F7FeNa2Ni (Imma, No. 74), Ga_Ni center, substituted fraction x = 1/4 by HSE06 (remark: not the ground state) → calculated maximum gap around the Fermi energy 3.027 eV, calculated HOMO-LUMO gap 0.000 eV, total spin moment per cell 25 μB, highest spin magnetic moment among all atomic sites 4.130 μB
GdIn3Yb2 (P-3m1, No. 164) by HSE06 (remark: doubtful: it includes the strain energy of another functional's geometry) → formation enthalpy -0.5 eV/atom
Cd3Hg2Te6Zn (P1, No. 1), neutral Zn_Cd center (site 2 of 3), calculated in a cell of 36 atoms by PBEsol → mean outward relaxation of the nearest neighbours around the defect -0.147 Å, max. displacement of host atoms 0.160 Å
Si3Sn (P1, No. 1), neutral V_Sn center (site 2 of 2), 32-atom cell, Sn-rich growth conditions by PBEsol → formation enthalpy 3.0 eV
CsCl-type InPd, Fe_Pd center, x_Fe = 6.25% by HSE12 → average DOS within approximately ±0.4 eV of the Fermi level 0.259 states/eV per atom, spin polarisation of the electronic states near the Fermi level -0.34 %, highest spin magnetic moment among all atomic sites 3.066 μB
O3SnTi (P-1, No. 2), Ga_Ti center, substituted fraction x = 1/6 by r2SCAN+rVV10 → lattice parameter a 5.044 Å, unit cell dimension b 5.046 Å, c-axis length 7.253 Å, avg. dopant–NN distance (6 neighbors) 1.969 Å, per-atom volume change ΔV/V_0 -3.432 %
Ta3Nb2N5 (P-6m2), neutral N vacancy (next to 3 Nb and 3 Ta), 40-atom cell by PBEsol → average DOS within approximately ±0.4 eV of the Fermi level 0.204 states/eV per atom
Ir2La3PtSn3 (P31m, No. 157), Ga_Sn center, substituted fraction x = 1/9 by r2SCAN → ΔE_sub 0.3 eV
AuBiSe3Sr (P21/m, No. 11), neutral V_Se center (next to 2 Bi, 2 Se and 3 Sr), calculated in a cell of 24 atoms by rev-vdW-DF2 → calculated HOMO-LUMO gap 0.000 eV
dolomite-type C2CaCoO6, N_O center, substituted fraction x = 1/24 by r2SCAN → total spin moment per cell 13 μB, highest spin magnetic moment among all atomic sites 2.787 μB
B2 CuPd (Pm-3m, No. 221), Hf_Cu center, x_Hf = 6.25% by PBEsol (remark: doubtful: the average over energy may be far from the value at the Fermi level itself, and can even change the other way) → average DOS within approximately ±0.4 eV of the Fermi level 0.521 states/eV per atom
Nb14SnZn (P4/mmm, No. 123), W_Nb center (site 1 of 5), substituted fraction x = 1/28 by HSE06 → average DOS within approximately ±0.4 eV of the Fermi level 0.821 states/eV per atom
NbW7 (P4/mmm), Mo substituting for W (site 4 of 4), 1 in 28 by HSE12s → average DOS within approximately ±0.4 eV of the Fermi level 0.310 states/eV per atom
MoW (Amm2, No. 38), (0 1 0) facet, 4.4 Å thick layer by AM05 (remark: doubtful: it includes the strain energy of another functional's geometry) → surface energy per unit area 3.4 J/m2
Cl6CsV (F-43m, No. 216), (1 1 0) facet, 10.6 Å thick layer by LDA (remark: doubtful: it includes the strain energy of another functional's geometry) → surface energy per unit area 0.1 J/m2
BiTeCl (bismuth tellurium chloride) (P63mc, No. 186) by r2SCAN+D3(BJ) → calculated VBM–CBM gap 1.5 eV [experiment: band gap 0.7 eV (polar hexagonal layered, optical spectroscopy)]
I6InSr2Tl (R3, No. 146), neutral V_I center (site 1 of 2), calculated in a cell of 30 atoms by LDA → total spin moment per cell 1 μB, highest spin magnetic moment among all atomic sites 0.376 μB
Y3CuSnS7 (P63), P substituting for S (site 1 of 3), 1 in 14 by MS-PBEl (remark: doubtful: the moment doesn't fit the electron count, so bands are partly filled on this k-mesh) → total spin moment per cell 0.848 μB, highest spin magnetic moment among all atomic sites 0.154 μB
indium orthovanadate-V, Ga_V center, substituted fraction x = 1/4 by PBEsol → total spin moment per cell 2 μB, highest spin magnetic moment among all atomic sites 0.315 μB
InSn2Te4 (I-42d, No. 122), (1 1 0) facet, 7.4 Å thick layer by HSE06 → work function 4.9 eV
MgNi2Al (P4/mmm), (110) surface, 6.1 Å film by r2SCAN → calculated VBM–CBM gap 0.0 eV
GaIn5N6 (P2, No. 3), Al_In center (site 2 of 3), substituted fraction x = 1/10 by r2SCANh → calculated maximum gap around the Fermi energy 0.978 eV, calculated HOMO-LUMO gap 0.978 eV
CdCu2Se2SnTe2 (Fmm2, No. 42), I_Te center, substituted fraction x = 1/8 by PET-OMat-S (machine-learned potential) → ΔE_sub 0.2 eV
In2NP (Pmm2, No. 25), neutral In_i center, pure-element reservoirs, 24-atom supercell by LDA (remark: doubtful: it includes the strain energy of another functional's geometry) → formation enthalpy 2.6 eV
HfMnSb2 (P-3m1, No. 164), (10-10) facet, 6.9 Å thick layer by r2SCAN → work function 4.7 eV
GeSn (P21, No. 4), (0 0 1) facet, film thickness: 15.1 Å, termination: H by HISS → IP 5.2 eV
LiMnO2 (lithium manganese dioxide) (Fddd, No. 70), Ag_Li center, substituted fraction x = 1/8 by r2SCAN+rVV10 → ΔE_sub 4.8 eV
Ba2GeTe5 (Cm, No. 8), neutral Te_i center, pure-element reservoirs, 32-atom supercell by r2SCAN (remark: doubtful: it includes the strain energy of another functional's geometry) → formation enthalpy 0.7 eV
Ag2CdGeSeTe3 (Cm, No. 8), (0 1 0) facet, 4.4 Å thick layer by SevenNet-0 (machine-learned potential) → surface energy per unit area 0.3 J/m2
CuF5Hg (C2/m, No. 12) by r2SCAN → lattice parameter a 7.575 Å, unit cell dimension b 8.027 Å, c-axis length 3.794 Å
Nb3In (Pm-3n) by HSEsol → average DOS within approximately ±0.4 eV of the Fermi level 1.038 states/eV per atom
Pb5SnS6 (P2/m), (110) surface, 7.2 Å film by LDA → calculated VBM–CBM gap 0.8 eV